AlAgZr2 (I4/mmm, #139) / MACE-MPA-0 (machine-learned potential) / volume per atom 19 Å³/atom
MoWS2Se2 (Pmn2_1, #31), vanadium-for-W substitution, 1 in 4 / rVV10 / calculated largest Eg near the Fermi energy 0.602 eV / calculated HOMO-LUMO energy gap ΔEHL 0.000 eV; vs measured: MoWS2Se2 (alloy, P63/mmc): optical gap = 1.74 eV (nanostructure, UV-Vis absorbance)
TiTa2SiC4 (P3m1, #156) / r²SCAN / cell length a 3.290 angstrom / cell length c 11.04 angstrom / ρ 7.796 g/cm3 / average distance from each atom to its closest neighbor 1.992 angstrom / shortest interatomic distance 1.931 angstrom
AlAgZn2Ba4 (Pmm2, #25) / GAM (remark: doubtful: it includes the strain energy of another functional's geometry) / mixing energy relative to Ba4Zn3Al and Ba4Ag3Al in the Pmm2 structure -10.61 meV per atom